We ran HSE06 hybrid DFT on orthorhombic SnNa2S2Te [No. 44] (at the lattice parameters of Ag2SnS2Te) and found that its average nearest-neighbor distance ⟨dNN⟩ is 2.479 angstrom and its mean distance d_avg of the 4 nearest atoms from the Na site is 2.685 angstrom.
When hexagonal intermetallic TaTiPtAl3 [No. 187] is calculated with PBEsol+DMFT, the largest long-lived d-shell local moment in the paramagnetic state is 0.298 μ_B, the max. instantaneous d moment is 1.656 μ_B and the QP mass enhancement is 1.129.
We ran PET-OMat-S (machine-learned potential) on Ga4B3N6As [R3m] (remark: without LO-TO splitting) and found that its highest phonon wavenumber at q = 0 (without LO–TO splitting) is 1110 cm^-1.
When orthorhombic Bi2TeO6 [No. 41] is calculated with PET-OMat-S (machine-learned potential), the lowest optical-branch frequency at the BZ center (negative for an imaginary mode) is -47.20 cm^-1.
When monoclinic HfIn2Br2I4 [No. 12] is calculated with HSE06 hybrid DFT (remark: doubtful), the average electron effective mass is 1.05 mₑ.
We ran HSE06 hybrid DFT on Fe3Co3Cu4 [P3m1] and found that its heat of formation is 0.06 eV/atom.
We ran PBEsol+DMFT on TiAg8 [I4/mmm] and found that its calculated electronic band gap is 0.00 eV.
We ran DD-r2SCANH on monoclinic calcium bismuth niobium oxide (Ca2BiNbO6) [No. 12] (-2% uniaxial strain parallel to [010]) and found that its calculated electronic band gap is 3.35 eV.
When BaIrSiO6 [P312] is calculated with SevenNet-l3i5 (machine-learned potential), the Voigt–Reuss–Hill shear modulus is 41.80 GPa, the Young's modulus (Voigt–Reuss–Hill average) is 110.4 GPa, the second-order elastic constant C11 is 206.1 GPa, the second-order elastic constant C12 is 108.2 GPa, the second-order elastic constant C13 is 53.89 GPa and the second-order elastic constant C33 is 126.7 GPa.
We ran vdW-DF-cx on rhombohedral Hf6NO [No. 148] and found that its mean density of states in a window of roughly ±0.2 eV centred on EF is 0.506 states/eV per atom.
In experiments on Mn3Pt (phase not stated), the ordered moment is 3 μB (for Mn, 77 K, atomically ordered). When cubic intermetallic Mn3Pt [No. 223] is calculated with DFT-LDA, the mean density of states in a window of roughly ±0.2 eV centred on EF is 2.060 states/eV per atom, the spin polarisation near the Fermi level is 40.57 % and the largest on-site spin moment is 2.614 μ_B.
When orthorhombic titanium cobalt palladium germanide (Ti2CoPd3Ge3) [No. 38] is calculated with DFT (PBEsol), the heat of formation is -0.52 eV/atom.
When tetragonal ordered Sr0.5Ca0.5ZnCl4 [No. 82] is calculated with TASK, the median of the energy distribution of optical transitions is 12.12 eV.
We ran DD-r2SCANH on monoclinic ZrGe2Si3N8 [No. 9] and found that its calculated minimum direct band gap is 5.158 eV.
We ran rVV10 on triclinic C6H6Br2As2O [No. 2] and found that its average electron effective mass is 1.83 mₑ.
We ran DFT (PBEsol) on trigonal SbB3N2P2 [No. 156] and found that its volume is 11.1 Å3/atom.
We ran optPBE-vdW on tetragonal lead germanide (PbGe9) [No. 119] (+1% (100) biaxial strain) and found that its mean density of states in a window of roughly ±0.2 eV centred on EF is 0.095 states/eV per atom.
When PtWSe4 [C2/m] is calculated with rev-vdW-DF2 (remark: doubtful: it includes the strain energy of another functional's geometry), the heat of formation is -0.17 eV/atom.
When monoclinic ordered Pb3Zn2Se2Te0.5S2.5 [No. 6] (at the lattice parameters of Pb6Sn4Se4TeS5) is calculated with r2SCAN meta-GGA, the average nearest-neighbor distance ⟨dNN⟩ is 2.637 angstrom and the mean distance d_avg of the 6 nearest atoms from the Zn site is 2.904 angstrom.
When cubic copper titanium oxide (Cu2TiO4) [No. 227] is calculated with r2SCAN meta-GGA, the mean density of states in a window of roughly ±0.4 eV centred on EF is 0.591 states/eV per atom, the spin polarisation near the Fermi level is -99.56 % and the largest on-site spin moment is 0.654 μ_B.
We ran DFT (PBEsol) on SrSn2Se3 [Immm] and found that its volume is 27.7 Å3/atom.
When K2ScAlF4Cl4 [I4/mmm] is calculated with r2SCAN meta-GGA, the volume is 20.2 Å3/atom.
We ran r2SCAN+rVV10 on trigonal ordered TiSe1.5Te0.5 [No. 156] (at the lattice parameters of Mo2Se3Te) and found that its average nearest-neighbor distance ⟨dNN⟩ is 2.562 angstrom and its mean distance d_avg of the 6 nearest atoms from the Ti site is 2.587 angstrom.
When MgSnBi2 [P4/mmm] is calculated with DFT-LDA, the mean density of states in a window of roughly ±0.2 eV centred on EF is 0.511 states/eV per atom and the mean Fermi velocity ⟨vF⟩ is 9.291 10⁵ m/s.
We ran rev-vdW-DF2 on monoclinic ordered SnSe0.25S0.75 [No. 8] (Cm-ordered, unlike-pair fraction 50%) and found that its volume is 25.0 Å3/atom.
When rhombohedral Ta5CN4 [No. 166] (under 3 GPa) is calculated with HSE06 hybrid DFT, the volume is 10.6 Å3/atom.
We ran HSE06 hybrid DFT on Cd3Sn2Se2Te3 [C2/m] (+1.5% biaxial strain in the (001) plane) and found that its volume is 28.4 Å3/atom.
We ran PET-OMat-S (machine-learned potential) on monoclinic vanadium chromium carbide (V2Cr2C3) [No. 12] and found that its heat of formation is -0.34 eV/atom.
When orthorhombic iridium tetrafluoride (IrF4) [No. 43] (+1% (100) biaxial strain) is calculated with DFT (PBEsol), the magnetic moment is 0.20 μ_B/atom.
In experiments on unstrained CH7N7O4 (Pc), the volume is 9.59 Å³/atom (293 K, diffraction). When monoclinic CH7N7O4 [No. 7] (+1.2% (001) biaxial strain) is calculated with r2SCAN+D3(BJ), the volume is 9.0 Å3/atom.
When tetragonal intermetallic TiMoCo3Pt3 [No. 115] is calculated with PET-OMat-S (machine-learned potential), the volume is 13.8 Å3/atom.
We ran r2SCAN meta-GGA on a two-dimensional structure of hafnium tin sulfide (HfSn2S6) and found that its a-axis lattice constant is 3.655 angstrom, its b-axis length is 19.11 angstrom, its average nearest-neighbor distance ⟨dNN⟩ is 2.557 angstrom, its distance between the outermost atomic planes is 2.923 angstrom, its minimum distance from Sn to its nearest neighbors is 2.562 angstrom and its maximum distance from Sn to its first-shell neighbors is 2.596 angstrom.